formula, space group, system, theory, remark, enthalpy of formation [eV atom⁻¹], expt.
monoclinic potassium lead chloride (KPb2Cl5), "P21/c, No. 14", -, BLYP, -, -1.48, -
hexagonal zirconium trichloride (ZrCl3), "P63/mcm, No. 193", -, B3LYP, it relaxed far from the starting structure, -2.01, ZrCl3 (ZrI3 type): formation enthalpy -710 kJ/mol
D022 titanium trialuminide, "I4/mmm, No. 139", -, SCAN, -, -0.41, "formation enthalpy -0.383 eV per atom (at 298 K, by direct reaction calorimetry)"
SrO2, I4/mmm, -, RPBE, -, -1.70, formation enthalpy -633.4 kJ/mol (298 K)
α-manganese molybdate, "C2/m, No. 12", -, MS2, -, -1.91, "formation enthalpy -284.8 kcal/mol (298 K, solution calorimetry)"
antifluorite sodium telluride, -, -, "PET-OMATPES (a learned potential that was trained on r²SCAN), at its own relaxed structure and not DFT's", -, -1.14, "formation enthalpy -349.4 kJ/mol, or -1.207 eV/atom (298 K)"
antifluorite sodium selenide, -, -, r²SCAN+rVV10, -, -1.25, "formation enthalpy -343 kJ/mol (cubic, 298 K)"
C14 Mn2Hf, "P63/mmc, No. 194", -, r²SCAN+rVV10, -, -0.21, "formation enthalpy -0.21 eV per atom (give or take 0.021, by direct synthesis calorimetry)"
In4Se3, Pnnm, -, revPBE, -, -0.41, -
jeppeite (potassium hexatitanate), -, -, BLYP, -, -3.07, -
orthorhombic europium manganite, -, -, r²SCAN+rVV10, -, -2.84, -
InI, Cmcm, on the r2SCAN+rVV10 structure, RPA, -, -0.56, formation enthalpy -116.3 kJ/mol (298 K)